DFT results

Crystal; Space group; System; experiment; Functional; Remark; EA [eV]
Hg2S5Zn3(100) slab; Imm2; 5.9 Å film; -; r2SCAN+rVV10; -; 4.13
CdSbP; C2; (100) surface, 8.8 Å film; -; HSE; -; 3.97
Br2SeSr2; R-3m; 2D sheet, 2 layers; -; HSE12; -; 2.82
Cd4SeTe4Zn(010) slab; Cm; 6.7 Å film; -; DFT-LDA; -; 4.09
Cs2PbF6; P-3m1; (10-10) surface, 11.1 Å film; -; GGA-PBEsol; -; 3.69
CdHg2Te5Zn2(100) slab; I-4m2; 4.5 Å film; -; r²SCAN; -; 3.48
AsBeHSr(11-20) slab; P3m1; 9.9 Å film; -; HSE; -; 2.54
Br6Li2MnTl(100) slab; P-1; 10.4 Å film; -; GGA-PBEsol; doubtful: the cells may differ in a second way, such as a distortion that only some of them made, so their differences needn't come from the stated change; 5.72
BiO3Sc(001) slab; P2_1/c; 7.5 Å film; -; HISS; -; 1.94
Ca2Hf3O8(110) slab; C2/m; 16.4 Å film; -; GGA-PBEsol; -; 2.20
Zr3TiS8; -; neutral Zr vacancy in a sheet, 36-atom cell; -; GGA-PBEsol; -; 5.43
germanium(II) selenide; R-3m; 2D sheet, 4 layers; GeSe (Pnma): electron affinity = 4.27 eV (ionisation energy less the band gap); rVV10; -; 4.58
F6GeK2Mn(10-10) slab; R-3; 3.5 Å film; -; HSE12; -; 1.28
KScSe2; -; (11-20)-oriented film, about 14 Å thick (on the ordered crystal's own axes), with Cs for the outermost K; -; r²SCAN; -; 1.99
Br4CrLi; P2/m; 2D sheet, 3 layers; -; LDA+U; -; 5.70
scheelite-type lutetium vanadate(101) slab; -; 4.5 Å film; -; GGA-PBEsol; -; 3.68
Al2As3In(010) slab; Pmn2_1; 12.4 Å film; -; GGA-PBEsol; -; 4.17
hexagonal H3LaO3(0001) slab; -; 3.8 Å film; -; MS1; -; 1.13
Al2As3B; -; (010)-oriented film, about 11 Å thick (on the ordered crystal's own axes); -; HSE; -; 3.84
Bi2Se2Te; R3m; 2D sheet, 3 layers; -; rVV10; doubtful; 4.74
Cs2Tl3Cl5; C2/m; (100) surface, 13.3 Å film; -; HSE; -; 1.77
ZnNbF6; R-3; (11-20) surface, 10.5 Å film; -; r²SCAN; -; 4.03
BrSbSr2(101) slab; I4_1/amd; 5.8 Å film; -; r2SCAN+D4+SOC; -; 1.53
Au2S4SnSr(010) slab; I222; 7.6 Å film; -; r²SCAN; -; 4.02
Cs2TeCl4Br2; I4/mmm; (100) surface, 11.3 Å film; -; GGA-PBEsol; -; 3.97
InSbSeTe2; R-3m; sheet, 2 layers; -; r2SCAN+rVV10; -; 4.28
La2O5Sn(100) slab; Pbam; 9.8 Å film; -; GGA-PBEsol; -; 3.67
CaO4Sb(110) slab; P-1; 11.4 Å film; -; r²SCAN; -; 3.43
Br4Cs2Pb(100) slab; C2/m; 6.2 Å film; -; r²SCAN; -; 1.72
MgZn2S2Te; Imm2; (010) surface, 10.2 Å film; -; GGA-PBEsol; -; 3.85
Ag2AlBO4; I-4; (100) surface, 12.0 Å film; -; DFT-LDA; -; 4.97
NiAlNO; P4/nmm; (101) surface, 6.3 Å film; -; HSE; doubtful; 3.79